| crystal | symmetry | experiment | theory | remark | calculated band gap [eV] |
|---|---|---|---|---|---|
| Pb15CoTe24 | P1 | - | HSE06 hybrid DFT | - | 1.0 |
| In3Te2Se2 | C2/m | - | r²SCAN+rVV10 | - | 0.0 |
| RhSbSe | P2$_1$3, cubic | - | G0W0 with spin-orbit coupling | - | 1.3 |
| Ca$_3$LaO$_4$ | C2/m, monoclinic | - | r2SCAN meta-GGA | - | 0.0 |
| Ag3BO3 | R-3c | - | DD-r²SCANH with spin-orbit coupling | - | 2.8 |
| Ca$_3$MoO$_6$ | P2$_1$/c, monoclinic | - | an optimally tuned hybrid with spin-orbit coupling | - | 4.3 |
| CuCd$_2$AlSe$_4$ | I-4, tetragonal | - | HSE06 hybrid DFT | - | 1.7 |
| Fe3Si2O8 | P21/c | - | HSE06 hybrid DFT | - | 1.9 |
| orthorhombic-I ZrO$_2$ | Pbca, orthorhombic | ZrO2 (P21/c): band gap = 5.5 eV | HSE06 hybrid DFT | - | 5.4 |
| Ra$_2$Ca$_2$Bi$_2$S | I4/mmm, tetragonal | - | HSE06 hybrid DFT | - | 1.0 |
| KSmF$_4$ | Pnma, orthorhombic | - | GW (G₀W₀@r²SCAN) | 4f levels left out | 11.6 |
| AgCr5S8 | P21/m | - | HSE06 hybrid DFT | - | 1.3 |